DFT results

RbCoO2 (P4/nmm) by r2SCAN+rVV10 → mean atomic volume 15.0 Å³/atom
VFeH (P4/nmm) by r²SCAN → mean atomic volume 9.3 Å³/atom
K2AgTaSe4 (Fddd) by r2SCAN+rVV10 → mean atomic volume 29.8 Å³/atom
Cs3V4F12 (R3m) by r2SCAN+U → mean atomic volume 16.8 Å³/atom
PdBi (P21/c) by r²SCAN → mean atomic volume 22.1 Å³/atom; vs experimental value: PdBi (P63/mmc): volume 22.04 Å³/atom (diffraction)
PdPtSi (P4/nmm), no spin by r²SCAN → mean atomic volume 15.1 Å³/atom
Mn3PbBi2 (P63/mmc) by r²SCAN → mean atomic volume 23.8 Å³/atom
sodium aurate (NaAuO2) (C2/m) by PBE → mean atomic volume 14.2 Å³/atom